First-principles data

Formula, Symmetry, Case, measured, Theory, Remark, Result
HfSnS4, C2/m, "Cl substituting for S (next to 2 Hf and 1 Sn), 1 in 24", -, DFT-PBEsol, doubtful: it includes the strain energy of another functional's geometry, substitutional energy -1.42 eV
RbHS (rubidium bisulfide), R3m, "Ra(Rb) defect, 1 in every 12 substituted", -, PET-MAD-S 1.6+D3(BJ) (machine-learned potential), -, substitutional energy -1.32 eV
HfZrPtTe₆, P3m1, "neutral V(Te) defect (site 3 of 6), 36-atom cell, chemical potentials of the pure elements", -, rev-vdW-DF2, doubtful: it includes the strain energy of another functional's geometry, ΔEf 3.47 eV
Pt₂SnBi, P6̄m2, "(112̄0)-oriented surface, 8.5 Å slab", -, HSE12s, -, calculated bandgap 0.00 eV
CaTaIr, P4/nmm, "(100) surface, 11.1 Å film", -, DFT-PBEsol, -, work function Φ 3.62 eV
Pu₂Ni₂In, P4/mbm, "(100)-oriented surface, 14.2 Å slab", -, DFT-PBEsol, not the ground state, work function Φ 3.06 eV
EuGe2-type barium silicide, -, "neutral Si(Ba) defect, 27-atom supercell", -, DFT-r2SCAN, -, mean outward relaxation of the nearest neighbours around the defect 0.069 Å; maximum atomic displacement in the host lattice 0.194 Å
ordered Ge₀.₂Si₀.₈, I4₁/amd, "Sn(Ge) defect, 1 in every 10 substituted", -, DFT-PBEsol, -, substitutional energy 0.51 eV
Cd₂GeSe₄, I4̄, "As(Se) defect, 1 in every 20 substituted", -, DFT-HSE06, -, length of lattice vector a 5.752 Å; c lattice constant 11.64 Å; mean distance between the dopant and its 3 nearest neighbours 2.570 Å; relative change in volume per atom 0.341 %
Bi2Ge3O9, P63/m, "B substituting for Ge, 1 in 6", -, DD-r2SCANH, -, calculated ε(lowest unoccupied) − ε(highest occupied) 3.576 eV; total magnetization of the cell 1 Bohr magnetons; maximum local spin moment 0.410 Bohr magnetons
Hf₄Ir₃Zn, I4/mmm, "neutral Hf(Zn) defect, 32-atom cell, chemical potentials of the pure elements", -, DFT-r2SCAN, -, ΔEf 1.17 eV
W₄Mo₃, C2/m, "(001)-oriented surface, 15.6 Å slab", -, DFT-HSE06, -, work function Φ 4.03 eV
Pt₂NiCuAl₂, R3m, "neutral Hᵢ defect, 24-atom supercell", -, DFT-PBEsol, -, density of states N(E) averaged over approximately EF ± 0.4 eV 0.546 states/eV per atom
Fe₅CoNi₄, P4/mmm, -, -, PET-OMat-S (machine-learned potential), without LO-TO splitting, highest Γ-point phonon frequency 287 cm⁻¹
Ru₂ZnAl₃, P4/mmm, "(101)-oriented surface, 11.7 Å slab", -, DFT-PBEsol, -, density of states N(E) averaged over approximately EF ± 0.2 eV 0.356 states/eV per atom
Au₃Sb₂, P3̄m1, -, -, DFT-PBEsol, -, calculated bandgap 0.00 eV
NiAs-type scandium monotelluride, P6₃/mmc, "(112̄0)-oriented surface, 14.1 Å slab", -, MACE-MPA-0 (machine-learned potential), -, γ_surf 0.67 J m⁻²
TiTe2, P63mc, "neutral Te vacancy (site 2 of 2), 24-atom cell, Te-rich", -, optPBE-vdW, -, ΔEf 2.44 eV
K₄CuAgSb₂, C2/m, -, -, DFT-HSE06, -, formation energy -0.44 eV atom⁻¹
Ir₄Cu, I4/m, -, -, WC, -, density of states N(E) averaged over approximately EF ± 0.4 eV 0.931 states/eV per atom
HoH₂O₂Cl, P2₁/m, -, -, DFT-r2SCAN, -, maximum local spin moment 3.904 Bohr magnetons
AsTe₂, P3̄m1, "(101̄1)-oriented surface, 15.0 Å slab", -, PBEsol+D3(BJ), -, work function Φ 4.58 eV
Sc₃In₂Se₆, C2/m, -, -, DFT-r2SCAN, -, separation of the closest pair of atoms 2.688 Å
wolframite-type scandium orthotantalate, -, "Ge(O) defect (next to 2 Sc and 1 Ta), 1 in every 16 substituted", -, HISS, -, calculated largest gap near EF 2.355 eV; calculated ε(lowest unoccupied) − ε(highest occupied) 1.578 eV
Zr2Sn, P4/nmm, -, -, DFT-PBEsol, without LO-TO splitting, highest Γ-point phonon frequency 238 cm⁻¹
Mg4Zn3, R-3, -, -, r2SCAN+rVV10, -, density of states N(E) averaged over approximately EF ± 0.4 eV 0.292 states/eV per atom
MnPd9Au2, P4/mmm, "Zn substituting for Au, 1 in 4", -, DFT-r2SCAN, -, density of states N(E) averaged over approximately EF ± 0.4 eV 0.876 states/eV per atom; spin polarization near EF -9.04 %; maximum local spin moment 4.279 Bohr magnetons
ScV₄Ru₅, P4/mmm, "(110)-oriented surface, 4.2 Å slab", -, HISS, -, work function Φ 4.39 eV
Y₃NpH₈, Pm3̄m, -, -, DFT (LDA), not the ground state, net spin moment 0.32 Bohr magnetons per atom
BaMgAg2In, I-4m2, "(100) surface, 4.5 Å film", -, DFT-HSE06, -, calculated bandgap 0.00 eV
Y₄CoPd, C2/c, -, -, DFT-HSE06, -, calculated bandgap 0.00 eV
IrF₃ (iridium(III) fluoride), R3̄c, -, "formation enthalpy -1013 kJ/mol for Ir2F6, or -1.312 eV/atom (0 K)", DFT-HSE06, doubtful: it includes the strain energy of another functional's geometry, formation energy -1.50 eV atom⁻¹